When 36H-CSi (under biaxial strain of -0.75% in the (0001) plane) is calculated with DD-PBE0, the calculated smallest direct gap is 3.895 eV. Experiment gives unstrained CSi (cubic, F-43m) a smallest direct gap of 6.0 eV (300 K).
When RbTe (Pbam, no. 55) is calculated with DFT-r2SCAN, the calculated smallest direct gap is 1.219 eV.
We ran WC on scheelite-type INaO$_{4}$ (I4$_{1}$/a, no. 88) and found that its calculated smallest direct gap is 2.118 eV.
We ran DFT-PBEsol on HfTi3O8 (Immm) and found that its calculated smallest direct gap is 2.173 eV.
We ran AM05 on O$_{10}$Sn$_{3}$Sr$_{4}$ (I4/mmm, no. 139) (under biaxial strain of +2.4% in the (100) plane) and found that its calculated smallest direct gap is 1.895 eV.
We ran DD-RSH-CAM on Cl$_{6}$PtSr (R$\bar{3}$m, no. 166) and found that its calculated smallest direct gap is 3.778 eV.
When C$_{4}$Cl$_{6}$ (R$\bar{3}$m, no. 166) (under 4.5 GPa) is calculated with HSE06+D3, the calculated smallest direct gap is 5.371 eV and the hole conductivity effective mass (directional harmonic mean) is 1.222 mₑ.
When ordered Cd$_{0.75}$Hg$_{0.25}$S (Amm2, no. 38) ((010) plane strained biaxially by +1.5%, remaining dimensions unchanged) is calculated with DD-PBE0, the calculated smallest direct gap is 1.521 eV and the median energy of optical transitions is 5.984 eV.
We ran M05-2X on AuF$_{6}$V (R$\bar{3}$, no. 148) (uniaxial ε_[0001] = +3%, ε$_{⊥}$ = 0) and found that its calculated smallest direct gap is 5.195 eV.
When Br$_{5}$In$_{2}$K$_{3}$ (I4/mmm, no. 139) (under biaxial strain of -3.6% in the (100) plane) is calculated with evGW@r2SCAN, the calculated smallest direct gap is 3.220 eV.
When BaBi$_{2}$Nb$_{2}$O$_{9}$ (I4/mmm, no. 139) is calculated with HSE06+D3(BJ), the calculated smallest direct gap is 3.229 eV and the median energy of optical transitions is 7.618 eV.
When F$_{8}$Ga$_{2}$Pd (C2/m, no. 12) (under 4 GPa) is calculated with DFT-HSE06, the calculated smallest direct gap is 2.826 eV.
When H$_{8}$SnSr$_{2}$ (C2/m, no. 12) (under biaxial strain of +1% in the (001) plane) is calculated with mBJ, the calculated smallest direct gap is 4.080 eV.
We ran GW (G₀W₀@PBE) on monoclinic HfO$_{2}$ (P2$_{1}$/c, no. 14) (under biaxial strain of -2.25% in the (001) plane) and found that its calculated smallest direct gap is 5.785 eV. In experiments on unstrained HfO2 (monoclinic, P21/c), the smallest direct gap is 5.61 eV (powder, 300 K, diffuse reflectance).
We ran HSE06+D3 on Ne (Im$\bar{3}$m, no. 229) ((001) plane strained biaxially by +3%, remaining dimensions unchanged) and found that its calculated smallest direct gap is 14.58 eV and its mean in-plane stress (negative in compression) is 0.231 GPa. In experiments on unstrained Ne (solid, Fm-3m), the band gap is 21.58 eV.
When Ba$_{2}$O$_{8}$Si$_{3}$ (C2/m, no. 12) is calculated with mTASK, the calculated smallest direct gap is 6.356 eV.